{"formula": "NbTaVC3", "sg": "Imm2, #44", "xc": "PET-OMat-S (machine-learned potential)", "remark": "without LO-TO splitting", "maximum zone-center phonon frequency (no LO-TO splitting) [cm^-1]": 678}
{"formula": "BiSnIn", "sg": "F-43m, #216", "xc": "DFT (LDA)", "formation energy [eV per atom]": 0.11}
{"formula": "Cd3LiRbO4", "sg": "Cm, #8", "xc": "MACE-MPA-0 (machine-learned potential)", "B_0 [GPa]": 59}
{"formula": "TaRb2CsTe4", "sg": "I-42m, #121", "xc": "DFT (PBEsol)", "effective mass of electrons [m0]": 0.75}
{"formula": "Al8P5Sb3", "sg": "Pm, #6", "case": "ε_biax = +2.25% in the (010) plane", "xc": "hybrid DFT (HSE06)", "theoretical lowest direct bandgap [eV]": 1.114, "strain-induced change in total energy [meV per atom]": 11.31, "average in-plane stress (tensile positive) [GPa]": 3.375}
{"formula": "In3CuAs2Se2", "sg": "P-4m2, #115", "xc": "N12-SX", "theoretical lowest direct bandgap [eV]": 0.438}
{"formula": "MgCa3F8", "sg": "Immm, #71", "xc": "DFT (r2SCAN)", "lowest optical-branch frequency at the BZ center (negative for an imaginary mode) [cm^-1]": 40.44, "average high-frequency dielectric constant": 2.021, "n_avg (long-wavelength limit, mean over directions)": 1.422}
{"formula": "Cs2MoCl5", "sg": "P4/mmm", "xc": "vdW-DF2", "remark": "not the ground state", "formation energy [eV per atom]": -1.76}
{"formula": "Ga4P2AsSb", "sg": "P3m1, #156", "case": "+2% strain along the [1-100] axis, no transverse cell relaxation", "xc": "PET-OMat-S (machine-learned potential)", "lowest optical-branch frequency at the BZ center (negative for an imaginary mode) [cm^-1]": 39.25}
{"formula": "Co6N", "sg": "P-31m, #162", "xc": "DFT (PBEsol)", "C13 [GPa]": 170.8, "C33 [GPa]": 376.9, "C44 [GPa]": 97.66, "largest local spin magnetic moment μ_spin [μ_B]": 1.352, "VRH Poisson's ratio": 0.316, "speed of sound (longitudinal, polycrystalline) [km/s]": 6.437}
{"formula": "Al2Zr", "sg": "P6/mmm, #191", "case": "-3% [1-100] uniaxial strain", "xc": "DFT (PBEsol)", "remark": "without LO-TO splitting", "maximum zone-center phonon frequency (no LO-TO splitting) [cm^-1]": 439}
{"formula": "SnHfGe2O8", "sg": "Imm2, #44", "xc": "DFT (PBEsol)", "B_0 [GPa]": 207}
{"formula": "Ga3V", "sg": "I4/mmm, #139", "xc": "PBEsol+SOC", "near-Fermi-level density of states (DOS, window half-width ≈ 0.2 eV) [states/eV per atom]": 0.256}
{"formula": "InAuS2", "sg": "R-3m, #166", "xc": "DFT (PBEsol)", "formation energy [eV per atom]": -0.38}
{"formula": "L10 PdCo", "expt.": "PdCo (alloy, Fm-3m): ordered moment = 2 μB (for Co, neutron diffuse scattering)", "xc": "mBEEF", "remark": "not the ground state", "near-Fermi-level density of states (DOS, window half-width ≈ 0.4 eV) [states/eV per atom]": 1.458, "largest local spin magnetic moment μ_spin [μ_B]": 2.171}
{"formula": "MgCd2S2Te", "sg": "P3m1", "case": "at 3 GPa", "xc": "MS2", "theoretical lowest direct bandgap [eV]": 0.462}
{"formula": "K2O", "sg": "P4_2/mnm, #136", "xc": "PET-MAD-S 1.6 (machine-learned potential)", "lowest optical-branch frequency at the BZ center (negative for an imaginary mode) [cm^-1]": -49.50}
{"formula": "Rb2GeAs2", "sg": "Ibam, #72", "xc": "hybrid DFT (HSE06)", "formation energy [eV per atom]": -0.46}
{"formula": "AlGa3N4", "sg": "R3m, #160", "case": "+1.6% strain along the [11-20] axis, no transverse cell relaxation", "expt.": "Al0.25Ga0.75N (alloy): optical gap = 4.2 eV (film, nanostructure, 10 K, approximate absorption edge, waveguide layer in GaN quantum dot heterostructure, photoluminescence excitation)", "xc": "DFT (r2SCAN)", "theoretical band-gap energy [eV]": 2.47}
{"formula": "V3HfC2N2", "sg": "P3m1, #156", "case": "lattice parameters set to HfTa3C2N2 values", "xc": "hybrid DFT (HSE06)", "near-Fermi-level density of states (DOS, window half-width ≈ 0.2 eV) [states/eV per atom]": 0.209, "spin polarization near the Fermi level [%]": 39.43, "largest local spin magnetic moment μ_spin [μ_B]": 1.649}
{"formula": "1T-HfS2", "sg": "P-3m1, #164", "case": "ε_biax = +0.5% in the (0001) plane", "xc": "r²SCAN+D3(BJ)", "lowest optical-branch frequency at the BZ center (negative for an imaginary mode) [cm^-1]": 158.1}
{"formula": "RhScTe", "sg": "F-43m, #216", "xc": "PET-OMAD-S (machine-learned potential)", "speed of sound (longitudinal, polycrystalline) [km/s]": 4.566, "transverse acoustic velocity v_T in polycrystalline form [km/s]": 2.284, "Debye temperature derived from elastic moduli [K]": 280.1}
{"formula": "GaZn2La3", "sg": "P4/mmm, #123", "case": "ε_biax = -0.75% in the (100) plane", "xc": "hybrid DFT (HSE06)", "lowest optical-branch frequency at the BZ center (negative for an imaginary mode) [cm^-1]": 53.40}
{"formula": "La4TeSe3Cl4", "sg": "Fmm2", "xc": "rVV10", "V/N [Å³/atom]": 32.6}
{"formula": "Pd2RbCs3H8", "sg": "P-4, #81", "xc": "TPSS", "remark": "doubtful: it includes the strain energy of another functional's geometry", "excess enthalpy over a mechanical mixture of P42/mnm Cs2PdH4 and P42/mnm Rb2PdH4 [meV per atom]": 1.957}
{"formula": "SnPd2La2As", "sg": "P-6m2, #187", "xc": "DFT (PBEsol)", "remark": "without LO-TO splitting", "maximum zone-center phonon frequency (no LO-TO splitting) [cm^-1]": 220}
{"formula": "delta3-MoN", "xc": "optB86b-vdW", "near-Fermi-level density of states (DOS, window half-width ≈ 0.4 eV) [states/eV per atom]": 0.412}
{"formula": "WHfS2Te2", "sg": "P-6m2, #187", "xc": "DFT (LDA)", "V/N [Å³/atom]": 22.0}
{"formula": "RuTi2Si2", "sg": "Immm, #71", "case": "ε_biax = +0.8% in the (001) plane", "xc": "DFT (PBEsol)", "V/N [Å³/atom]": 14.6}
{"formula": "YSm2Mg", "sg": "P4mm, #99", "xc": "DFT (PBEsol)", "C12 [GPa]": 12.83, "C13 [GPa]": 25.58, "C33 [GPa]": 31.16, "C44 [GPa]": 30.97, "largest local spin magnetic moment μ_spin [μ_B]": 6.061, "VRH Poisson's ratio": 0.271}
{"formula": "3C-SiC", "sg": "F-43m, #216", "expt.": "volume = 10.35 Å³/atom (diffraction)", "xc": "MEAM (force field)", "V/N [Å³/atom]": 10.4}
{"formula": "hexagonal CrSi2", "xc": "PBEsol+DMFT", "largest screened d-shell local moment in the paramagnetic phase [μ_B]": 0.044, "maximum equal-time d-shell moment [μ_B]": 1.801}